Li$_2$ZnSnS$_4$ (C2/m, #12) | r²SCAN+rVV10 | theoretical band gap 2.18 eV [observed: Li2ZnSnS4 (phase not stated): band gap 2.87 eV]
Ta$_3$WNi$_2$ (Fmm2, #42), (0 2 1) surface, no spin | r2SCAN | specific surface energy 3.18 J/m²
YVRu$_2$ (Fm-3m, #225) | r2SCAN | B$_0$ 172 GPa
LiMgMnIn$_{12}$Ga$_2$As$_{16}$ (C2, #5) | r²SCAN+rVV10 | magnetic moment per atom 0.12 Bohr magnetons per atom
NbCoSi (P-62m, #189) | r2SCAN | shear modulus μ 123 GPa | Young's modulus 311 GPa
NaNb$_9$C$_6$Se$_6$ (P-31m, #162), (0001) surface | the study of adsorption in HSE06 (starting from r²SCAN's structures) | HSE06-calculated oxygen adsorption energy ΔE_O 2.23 eV
CuMg$_4$Zn$_{12}$Be$_2$AlTe$_{20}$ (P1, #1) | HSE06 | theoretical band gap 2.35 eV
BaPbSe$_2$ (C2/c, #15) | r2SCAN | crystal density 6.11 g cm⁻³ | energy relative to the most stable decomposition products 11 meV per atom | cohesive energy per atom 4.00 eV atom⁻¹
K2Na4Ca18O21 (P-3m1) | HSE06 | theoretical band gap 0.00 eV
CaAlO(BO$_3$) (Ccc2, #37) | r2SCAN | mean atomic volume 12.9 Å³ per atom [observed: volume 12.89 Å³/atom (diffraction)]
tetragonal Sr$_2$CaWO$_6$ | r²SCANh | mean atomic volume 13.8 Å³ per atom [observed: Sr2CaWO6 (P21/c): volume 13.84 Å³/atom (293 K, diffraction)]
Ti7Ta2Sn2C6As2 (P2/m) | PBEsol | magnetic moment per atom 0.00 Bohr magnetons per atom